First-principles data

Measurements on PdTe (P63/mmc) find a = 4.14 Å (NiAs type).
Task: estimate the DFT (r2SCAN) result for kotulskite (PdTe) in P63/mmc.
Answer: cell length a 4.182 Å and c lattice constant 5.744 Å

Task: estimate the DFT-LDA result for ordered Al0.5In0.5GaS3 in R3.
Answer: cell length a 6.169 Å and c lattice constant 16.65 Å

Q: What does DFT-LDA give for Al substituting for Sn in Sn3SiGe4 in P-43m (1 in 12)?
A: The cell length a is 5.891 Å, the average distance from the dopant site to its 4 nearest neighbors is 2.464 Å and the relative change in volume per atom is -1.240 %.

Task: estimate the PBE+D3(BJ) result for AgGaOS in Pmm2.
Answer: cell length a 3.283 Å, b 3.639 Å and c lattice constant 5.776 Å

Measurements on CaCo2As2 (I4/mmm) find c = 10.273 Å (ThCr2Si2-type collapsed tetragonal, x-ray diffraction).
Q: What does DFT (PBE) give for CaCo2As2 in I4/mmm?
A: The cell length a is 4.023 Å, the c lattice constant is 10.28 Å, the density is 6.146 g/cm3, the avg. NN distance rNN is 2.500 Å and the smallest interatomic separation is 2.334 Å.

Task: estimate the PBE+D3(BJ) result for a substitutional Sb impurity at the S site (site 6 of 8) in W2MoVS8 in P3m1 (3.12% Sb).
Answer: cell length a 3.155 Å, c lattice constant 24.11 Å, average distance from the dopant site to its 3 nearest neighbors 2.767 Å and relative change in volume per atom 1.114 %

Task: estimate the DFT (PBEsol) result for Ga3PAs2 in Imm2.
Answer: cell length a 3.949 Å, b 11.85 Å and c lattice constant 5.582 Å

Q: What does DFT (PBEsol) give for LuZr in Cm?
A: The cell length a is 11.93 Å, the b is 3.294 Å, the c lattice constant is 11.48 Å, the density is 8.981 g/cm3, the avg. NN distance rNN is 3.155 Å and the lattice angle β of the conventional cell is 119.2 deg.